First-principles data

According to PET-OMAD-S (machine-learned potential), F4PbSn (space group C2221) (under biaxial strain of -2% in the (010) plane) has an energy relative to the unstrained structure of 4.119 meV/atom and an average in-plane normal stress (+ tensile, − compressive) of -1.978 GPa.
At the r²SCAN level, Rb2Cd3NiF10 (space group P-1) shows a net magnetization of 0.12 μ_B/atom.
According to PET-OMAD-S (machine-learned potential), Cu3InO2 (space group R-3m) (external pressure of 7.5 GPa) has a lowest q = 0 optical phonon frequency ν_opt (minus sign if imaginary) of 75.61 cm^-1.
According to WC, Ga2BAs3 (space group P3m1) (+3.6% biaxial strain in the (10-10) plane) has a calculated band gap of 0.00 eV.
As measured, unstrained BiCsMn (P4/nmm) has an ordered moment of 4.33 μB (powder, for Mn, 8.5 K, neutron diffraction). At the r²SCAN level, BiCsMn (space group P4/nmm) (lattice fixed to that of RbMnBi) shows a maximum local spin moment of 4.275 μ_B.
According to SevenNet-l3i5 (machine-learned potential), MoZn3 (space group Pm-3m) has a K0 of 134 GPa.
At the MACE-MPA-0 (machine-learned potential) level, Bi2FeAlO6 (space group R3) (+0.75% uniaxial strain along [0001]) (remark: not the ground state) shows an energy relative to the unstrained structure of 0.340 meV/atom and a σ (uniaxial, tension positive) of 1.161 GPa.
At the EAM (force field) level, Al4Ni2Ta3 (space group C222) shows a lowest q = 0 optical phonon frequency ν_opt (minus sign if imaginary) of -29.55 cm^-1.
At the PET-OMAD-S (machine-learned potential) level, MgNb3 (space group Fm-3m) shows a formation enthalpy of 0.24 eV per atom.
According to GGA-PBE, BInLi3 (space group Pm-3m) (lattice fixed to that of Sc3BIn) has a nearest-neighbor distance averaged over all atoms of 2.538 Å and an average distance from the Li site to its 2 nearest neighbors of 2.344 Å.
At the GGA-PBEsol level, NbBSi2 (space group R3m) shows a cell volume per atom of 13.6 Å3/atom.
According to LDA, YScIn2N4 (space group Fmmm) has a hole effective mass (harmonic mean over directions) of 0.475 mₑ.
In the lab, PdTe2 (P-3m1) shows a formation enthalpy of -75.75 kJ/mol (298.15 K, solution calorimetry). According to optB88-vdW, PdTe2 (space group P-3m1) (remark: doubtful: it includes the strain energy of another functional's geometry) has a formation enthalpy of -0.26 eV per atom.
According to PBEsol+D3(BJ), AgCuS (space group Cmcm) (remark: doubtful: it relaxed to a cell whose proportions differ from the given one's by over 8%; without LO-TO splitting) has a highest Γ-point phonon frequency of 320 cm^-1.
According to MACE-MPA-0 (machine-learned potential), CoFeMn (space group P3m1) (+2.4% strain along [11-20], no Poisson relaxation) has an energy relative to the unstrained structure of 4.364 meV/atom and a σ (uniaxial, tension positive) of 5.000 GPa.
According to optB88-vdW, α-PbO2-type O2Sn (remark: doubtful) has a hole effective mass (harmonic mean over directions) of 2.305 mₑ.
According to MACE-MPA-0 (machine-learned potential), Cu5Ni3 (space group Cm) has a K0 of 150 GPa.
At the GGA-PBEsol level, an isolated sheet of BiSbSe3 shows a conduction-band effective mass of 0.11 mₑ.
According to LDA, O5VW (space group Pmn21) (remark: doubtful: it includes the strain energy of another functional's geometry) has a formation enthalpy of -2.54 eV per atom.
In the lab, B2CoW2 (Immm) shows a volume of 10.26 Å³/atom (diffraction). At the PET-OMAD-S (machine-learned potential) level, B2CoW2 (space group Immm) shows a cell volume per atom of 10.1 Å3/atom.
At the GGA-PBEsol level, C4GeSi3 (space group P3m1) shows a cell volume per atom of 10.7 Å3/atom.
At the GGA-PBE level, fluorite-type CoSi2 (space group Fm-3m) (under biaxial strain of -1% in the (001) plane) shows an average DOS within approximately ±0.2 eV of the Fermi level of 0.338 states/eV per atom and a mean carrier speed at the Fermi energy of 7.527 10⁵ m/s.
At the HSE03 level, CuPt-ordered AlAs2Ga (-0.75% [0001] uniaxial strain) shows a calculated smallest direct gap of 1.643 eV.
According to r²SCAN, a sheet of InGa5Te6 (+1.2% biaxial strain in its plane) has a hole effective mass (harmonic mean over directions) of 0.392 mₑ, an energy relative to the unstrained structure of 1.854 meV/atom and an average in-plane stress (tensile positive) of 0.661 N/m.
According to PBE0, C5Si (space group P3m1) (-0.75% biaxial strain in the (0001) plane) has a calculated smallest direct gap of 4.991 eV.
At the SevenNet-l3i5+D3(BJ) (machine-learned potential) level, CGe2O2 (space group I-4m2) (remark: doubtful: it relaxed to a cell whose proportions differ from the given one's by over 8%; without LO-TO splitting) shows a highest Γ-point phonon frequency of 692 cm^-1.
According to MACE-MPA-0 (machine-learned potential), Al3As3B2Sb2 (space group R3m) has a K0 of 78 GPa.
At the rev-vdW-DF2 level, WMo2N3 (space group C2/m) (remark: doubtful: it includes the strain energy of another functional's geometry) shows a formation enthalpy of -0.57 eV per atom.
At the GGA-PBE level, Ca2RuSnO6 (space group P4/mmm) shows a formation enthalpy of -1.83 eV per atom.
At the r²SCAN level, Co2O5Rb6 (space group P42/mnm) shows a maximum local spin moment of 2.460 μ_B.
At the HSE06@PBE level, LiNOSi (space group Pca21) (-1.2% [010] uniaxial strain) shows a calculated smallest direct gap of 6.956 eV.
At the GGA-PBEsol level, HfO6Pb2Ti (space group I4/m) shows a cell volume per atom of 12.8 Å3/atom.